{"formula": "Cu2O(SO4)", "sg": "Fddd", "xc": "r2SCAN", "largest atomic magnetic moment [Bohr magnetons]": 0.64, "magnetic polarization J [T]": 0.00, "energy of the lowest non-ferromagnetic order relative to the ferromagnetic state [meV per magnetic atom]": -18.3, "measured": "Cu2O(SO4) (monoclinic dolerophanite, C2/m): ordered moment = 0.86 μB (for Cu, 1.5 K, neutron powder diffraction); CuS0.5O2.5 (alloy, C2/m): saturation moment per atom = 0.0575 μB (along b, 1.5 K, neutron diffraction)"}
{"formula": "CsThPaSe5", "sg": "Amm2", "xc": "r2SCAN+rVV10", "D_calc [g/cm³]": 5.97, "cohesive energy of the solid [eV atom⁻¹]": 5.10}
{"formula": "La3Cu3As4", "sg": "C2/m", "xc": "r2SCAN+rVV10", "heat of formation [eV atom⁻¹]": -1.10}
{"formula": "BaCoN", "sg": "P4_2/mmc", "xc": "r2SCAN", "D_calc [g/cm³]": 6.15, "cohesive energy of the solid [eV atom⁻¹]": 4.31, "Fermi-level density of states [per eV per atom]": 0.339}